When a neutral O vacancy (site 2 of 5) in CrPO5 [Cc, #9] (28-atom supercell) is calculated with GW (G0W0 from r2SCAN), the computed ε(lowest unoccupied) − ε(highest occupied) is 1.671 eV.
We ran SOGGA on Al6Cu7(10-11) surface [R-3m, #166] (4.1 Å thin film) (remark: doubtful: it includes the strain energy of another functional's geometry) and found that its γ_surf is 1.62 J/m².
When Pb substituting for Bi in BiCuPd6 [P4/mmm, #123] (sublattice concentration 1/4) is calculated with HSE06, the electronic DOS in a window of about ±0.4 eV centered on the Fermi energy is 0.619 states/eV per atom.
When Sb substituting for As in Cu3AsS4 [P-43m, #215] (sublattice concentration 1/4) is calculated with PET-MAD-S 1.6 (machine-learned potential), the substitution energy E_sub is -0.26 eV.
When MgY8S4 [I4/m] is calculated with PBEsol (remark: without LO-TO splitting), the highest-frequency Γ mode without LO–TO splitting is 326 cm⁻¹.
When Ag2TiF8 [P-3m1, #164] is calculated with rSCAN, the electronic DOS in a window of about ±0.4 eV centered on the Fermi energy is 0.139 states/eV per atom.
When a neutral Ag vacancy (next to 8 Ag, 1 Mg and 3 Y) in Ag6YMg [C2/m, #12] (32-atom supercell) is calculated with LDA, the electronic DOS in a window of about ±0.4 eV centered on the Fermi energy is 0.408 states/eV per atom.
We ran PBEsol on the (10-10) surface of ZrCrGe [P-62m] (11.7 Å film) and found that its mean nearest-neighbour distance is 2.574 angstrom, its separation of the film's two opposite outermost atomic planes is 10.26 angstrom and its smallest interatomic separation is 2.430 angstrom.
We ran optPBE-vdW on NiRhPd3 [Cm, #8] and found that its electronic DOS in a window of about ±0.4 eV centered on the Fermi energy is 1.602 states/eV per atom, its spin polarization around the Fermi energy is -20.89 % and its maximum site-projected spin moment is 0.855 μ_B.
When Al4Ga3BN8 [Cm, #8] is calculated with DSH, the computed widest gap in the density of states around E_F is 4.949 eV and the computed ε(lowest unoccupied) − ε(highest occupied) is 4.949 eV.
When a neutral In-on-Co antisite in In2CoSc3 [P4/mmm, #123] (24-atom supercell) is calculated with PBEsol+DMFT, the largest long-lived d-shell local moment in the paramagnetic state is 0.718 μ_B and the largest instantaneous d-shell magnetic moment is 1.556 μ_B.
We ran HSE12s on AlMo2(10-11) surface [P-3m1, #164] (8.8 Å thin film) and found that its computed energy gap is 0.00 eV.
We ran OFR2 on Fe2SrP4 [I4/mmm, #139] and found that its electronic DOS in a window of about ±0.4 eV centered on the Fermi energy is 0.559 states/eV per atom.
When PdAsO4(110) surface [I41md, #109] (9.2 Å thin film) is calculated with HSEsol (remark: doubtful: it includes the strain energy of another functional's geometry), the γ_surf is 0.19 J/m².
When Ag3CsSe2(100) surface [C2/m, #12] (22.8 Å thin film) is calculated with HSE06, the computed E_g^dir is 0.929 eV.
When CdZnAg4Si2S4Se4 [P1, #1] is calculated with PBEsol, the harmonic mean of the directional hole effective masses is 0.921 m0 and the alloy formation enthalpy from the C2 parent compounds Ag2ZnSiS2Se2 and Ag2CdSiS2Se2 is 3.834 meV per atom.
We ran r2SCAN on Sc4C3 [I-43d, #220] and found that its bulk modulus B_0 is 119 GPa. When Sc4C3 (I-43d) is measured, the bulk modulus is 157 GPa.
We ran HSE06 on PdPt9Ti2 [P4/mmm, #123] and found that its electronic DOS in a window of about ±0.4 eV centered on the Fermi energy is 0.560 states/eV per atom.
We ran r2SCAN+D3(BJ) on W3Se4STe [Cm, #8] and found that its average distance from Se to its 3 nearest neighbors is 2.533 angstrom and its average distance from S to its 3 nearest neighbors is 2.408 angstrom.
We ran HISS on a 2D slab of PdCl2 and found that its computed widest gap in the density of states around E_F is 3.445 eV and its computed ε(lowest unoccupied) − ε(highest occupied) is 3.445 eV.
When AuSeO4 [I-4, #82] is calculated with MACE-MPA-0 (machine-learned potential), the V/N is 16.1 Å³/atom.
We ran r2SCAN on a neutral Se vacancy (site 3 of 3) in Ge6TeSe5 [Cm, #8] (36-atom supercell) and found that its avg. 1NN radial relaxation around the defect (+ outward, − inward) is -0.178 angstrom and its displacement d_max of the most displaced host atom is 0.648 angstrom.
When WNbTaHfC4 [Cm, #8] is calculated with HSE06, the computed energy gap is 0.00 eV.
We ran r2SCAN on Ga2MoSbO8 [Cmmm, #65] (remark: not the ground state; doubtful: two programs disagree under PBEsol) and found that its magnetic moment per atom is 0.08 Bohr magnetons per atom.
We ran N12 on Ni substituting for Ge in scheelite-type ZrGeO4 (sublattice concentration 1/4) and found that its M_tot per cell is 2 μ_B and its maximum site-projected spin moment is 1.077 μ_B.
We ran r2SCAN on Pb substituting for Ga (site 3 of 6) in Ga6AlP3As4 [Cm] (1 in 18) and found that its lattice parameter along the a axis is 6.867 angstrom, its cell parameter along the b axis is 3.966 angstrom, its lattice parameter c is 22.89 angstrom, its avg. dopant–NN distance (4 neighbors) is 2.723 angstrom and its change in average atomic volume is 2.195 %.
When Y6GeP2Se3 [P-1] is calculated with LDA, the electronic DOS in a window of about ±0.4 eV centered on the Fermi energy is 0.289 states/eV per atom.
When AlGaSc2O6 [R-3, #148] is calculated with HSE06, the V/N is 10.2 Å³/atom.
When B11 TiAu [P4/nmm] is calculated with EV93, the electronic DOS in a window of about ±0.4 eV centered on the Fermi energy is 0.577 states/eV per atom.
We ran r2SCAN on angelellite (Fe4As2O11) [P-1, #2] (remark: not the ground state) and found that its lattice parameter along the a axis is 5.062 angstrom, its cell parameter along the b axis is 6.514 angstrom and its lattice parameter c is 6.618 angstrom. As measured, Fe4As2O11 (P-1) has a = 6.461, b = 6.594, c = 5.036 Å (X-ray diffraction, on the paper's own axes).
When cubic K2GeF6(111) surface (14.2 Å thin film) is calculated with HSE06, the mean nearest-neighbour distance is 2.044 angstrom, the separation of the film's two opposite outermost atomic planes is 11.65 angstrom and the smallest interatomic separation is 1.793 angstrom.
When Bi2CdCa2(010) surface [Cmc21, #36] (17.5 Å thin film) is calculated with HISS, the computed E_g^dir is 0.809 eV.